MACE-MPA-0 (machine-learned potential) gives AgYSSe (R3m, #160) (remark: without LO-TO splitting) a highest phonon wavenumber at q = 0 (without LO–TO splitting) of 217 cm⁻¹.
hybrid DFT (HSE06) predicts that Pt2AgAu (P2/m, #10) (remark: without LO-TO splitting) has a highest phonon wavenumber at q = 0 (without LO–TO splitting) of 198 cm⁻¹.
PET-OMAD-S (machine-learned potential) gives Ta2NbGa2 (P4/mbm, #127) (with the lattice vectors of Ta2NbSi2) (remark: without LO-TO splitting) a highest phonon wavenumber at q = 0 (without LO–TO splitting) of 331 cm⁻¹.
PET-OMAD-S (machine-learned potential) gives MgHfO3 (R3c) (remark: without LO-TO splitting) a highest phonon wavenumber at q = 0 (without LO–TO splitting) of 745 cm⁻¹.
hybrid DFT (HSE06) gives Y2AgSn (Amm2, #38) (remark: without LO-TO splitting) a highest phonon wavenumber at q = 0 (without LO–TO splitting) of 171 cm⁻¹.
DFT (r2SCAN) predicts that wurtzite BeS (P63mc) (+0.75% biaxial strain in the (11-20) plane) (remark: without LO-TO splitting) has a highest phonon wavenumber at q = 0 (without LO–TO splitting) of 596 cm⁻¹.
DFT (r2SCAN) gives Sc3Ni2Zn (P4/mmm, #123) (biaxial ε_∥ = +2.4%, (100) plane) (remark: without LO-TO splitting) a highest phonon wavenumber at q = 0 (without LO–TO splitting) of 262 cm⁻¹.
HSEsol gives rocksalt zirconium carbide (+2% [111] uniaxial strain, lateral dimensions fixed) (remark: without LO-TO splitting) a highest phonon wavenumber at q = 0 (without LO–TO splitting) of 422 cm⁻¹. Experiment gives unstrained ZrC (Fm-3m) a zone-centre TO phonon of 434 cm⁻¹ (zone-centre optical mode, TO and LO not distinguished).
r2SCAN+D3(BJ) gives tellurium disulfide (R-3m, #166) (biaxial ε_∥ = -3%, (0001) plane) (remark: without LO-TO splitting) a highest phonon wavenumber at q = 0 (without LO–TO splitting) of 324 cm⁻¹.
MACE-MPA-0 (machine-learned potential) gives Sr2PbO4 (P21/m) (remark: without LO-TO splitting) a highest phonon wavenumber at q = 0 (without LO–TO splitting) of 616 cm⁻¹.
DFT (PBEsol) gives Cs4SiCN4 (C2/m, #12) (remark: without LO-TO splitting) a highest phonon wavenumber at q = 0 (without LO–TO splitting) of 1932 cm⁻¹.
GFN1-xTB (tight binding) predicts that ordered Ge0.3Si0.7 (Imm2, #44) ([010] axis strained uniaxially by +1%) (remark: without LO-TO splitting) has a highest phonon wavenumber at q = 0 (without LO–TO splitting) of 439 cm⁻¹. As measured, Ge0.3Si0.7 (alloy, Fd-3m) has a highest zone-centre phonon of 499 cm⁻¹ (film, Raman).